With HSE06, we obtain for RbMgSb in No. 194 a computed minimum direct band gap of 1.43 eV and a computed E_g (with SOC) of 1.23 eV.
Calculations on lutetium tungstate (Lu₂W₃O₁₂) in No. 60 with HSE06 yield a computed minimum direct band gap of 6.29 eV.
Measurements on Zn2SiO4 (willemite, R-3) find a band gap of 5.4 eV. Calculations on zinc silicate-V in No. 74 with HSE06 yield a computed minimum direct band gap of 4.40 eV.
With HSE06, we obtain for WSi2O7 in Pmma a computed minimum direct band gap of 4.59 eV.
With r2SCAN, we obtain for KBaScMoO₆ in No. 216 a computed minimum direct band gap of 2.08 eV.
With HSE06, we obtain for Zn₂AuScO₄ in No. 164 a computed minimum direct band gap of 3.37 eV and a computed E_g (with SOC) of 2.07 eV.
With r2SCANh, we obtain for Mg₂AsN₃ in No. 36 a computed minimum direct band gap of 4.24 eV, a computed E_g (with SOC) of 4.09 eV, a calculated density of 3.86 g cm⁻³ and a decomposition energy (negative if stable) of -145 meV per atom.
With HSE06, we obtain for NaFe2(AsO4)(SO4)2 in P-1 a computed minimum direct band gap of 3.84 eV and a computed E_g (with SOC) of 3.80 eV.
When ZrW2O8 (P213) is measured, the band gap is 4.0 eV. With HSE06, we obtain for α-zirconium tungstate a computed minimum direct band gap of 5.27 eV.
With HSE06, we obtain for MgPH in No. 11 a computed minimum direct band gap of 3.10 eV, a calculated density of 1.79 g cm⁻³ and a decomposition energy (negative if stable) of 29 meV per atom.
Calculations on fergusonite praseodymium niobate with HSE06 (remark: 4f levels left out) yield a computed minimum direct band gap of 5.36 eV.
With HSE06, we obtain for YSn₂O₃Cl in No. 129 a computed minimum direct band gap of 2.54 eV.
Calculations on ScRhO₃ in No. 148 with HSE06 yield a computed minimum direct band gap of 3.67 eV, a calculated density of 5.89 g cm⁻³ and a decomposition energy (negative if stable) of 51 meV per atom.
With r2SCAN, we obtain for TaIrSi in No. 216 a computed minimum direct band gap of 1.73 eV.
Calculations on SnF2 in Pbcn with HSE06 yield a computed minimum direct band gap of 4.36 eV.
Calculations on CsAgTe in No. 51 with HSE06 yield a computed minimum direct band gap of 2.25 eV and a computed E_g (with SOC) of 2.19 eV.